Nb4GaS8 [No. 216] by vdW-DF2 -> lattice constant a 10.319 Å; vs measured: a = 10.02 Å (X-ray diffraction)
CoLaGe3 [No. 107] by HSE06+D3 -> lattice constant a 4.254 Å, lattice constant c 9.641 Å; vs measured: a = 4.351, c = 9.872 Å (tetragonal BaNiSn3 type, 300 K, powder X-ray diffraction)